DFT results

Crystal; Space group; System; experiment; Functional; Remark; Computed band gap [eV]
β-yttrium disilicate; No. 12; -; -; M05-2X; -; 9.55
Ga2SnGeSe2; No. 8; -; -; r²SCAN+D3(BJ); -; 0.00
WVS3Se; No. 156; -; -; DFT (LDA); -; 0.00
ScInN2; No. 160; -; -; hybrid DFT (HSE06); -; 2.22
KHBr2; I4/mcm; -; -; HISS; -; 6.14
AlB3N4; Cm; -0.8% uniaxial strain along [100]; -; RS-DDH; -; 4.23
Föppl-structure lithium peroxide; -; +1.6% biaxial strain in the (10-10) plane, other dimensions held; unstrained LiO (P63/mmc): optical gap 3.0 eV (powder, 295 K, UV/Vis diffuse reflectance); hybrid DFT (HSE06); -; 4.12
CsRbCaF4; No. 107; -; -; hybrid DFT (HSE06); -; 8.08
Mg2ScZn; No. 99; -; -; DFT (LDA); -; 0.00
NiCu2In; No. 123; -; -; r²SCAN-L; -; 0.00
ScCuIn; No. 216; -; -; HSE12s; -; 0.00
rock salt strontium selenide; -; -3.6% biaxial strain in the (001) plane; unstrained SrSe (NaCl type, Fm-3m): band gap 3.81 eV (single crystal, 2 K, indirect, X conduction band to Gamma valence band); hybrid DFT (HSE06); -; 2.93
CuAl2SbSe2; No. 119; on the lattice of CuAl2AsSe2; -; PBEsol+D3(BJ); -; 0.30
Cs2AgBr; P4/mmm; -; -; GW (G0W0@r²SCAN); -; 2.06
Zr2Ru3GeSi3; Amm2; -; -; HSE12; -; 0.00
Y2AlN3; No. 164; on the lattice of Sc2AlN3; -; DFT (r2SCAN); -; 0.25
Pb5SSe4; R3m; -; -; SCAN; -; 0.96
zinc silicate-III; -; -1% biaxial strain in the (010) plane; unstrained Zn2SiO4 (willemite, R-3): band gap 5.4 eV; DD-PBE0; -; 6.29
MgCdSSe; No. 25; -; -; HSE03; -; 2.43
Al3BP4; No. 115; on the lattice of Ga3BP4; -; hybrid DFT (HSE06); -; 1.69
SnGe4; No. 12; -; -; DFT (r2SCAN); -; 0.00
InSiO3; No. 162; -; -; PBE0-1/3; -; 4.87
Mg2Ge2PBi2As; C2; -; -; hybrid DFT (HSE06); -; 0.46
LaYO4; P1; +4.5% biaxial strain in the (010) plane; -; hybrid DFT (HSE06); -; 4.35
Ca2Mg2Au4AlGa; No. 21; -4.5% biaxial strain in the (010) plane, other dimensions held; -; rev-vdW-DF2; -; 0.00
Cd2HgZnSe4; Cm; +0.8% biaxial strain in the (001) plane; -; B3PW91; -; 1.34
BaCaCdTe3; No. 63; -; -; hybrid DFT (HSE06); -; 2.24
Pd3In; Pm-3m; +0.75% biaxial strain in the (111) plane; -; OFR2; -; 0.00
ZnMn3Te4; No. 160; -; -; HSE12s; not the ground state; 1.77
LuCuSe2; No. 62; on the lattice of ScCuSe2; -; TPSSh; -; 1.76
HOF; No. 19; -; -; DD-RSH-CAM; -; 12.09
LaMgNi2Ga2; P-3m1; -; -; HSEsol; -; 0.00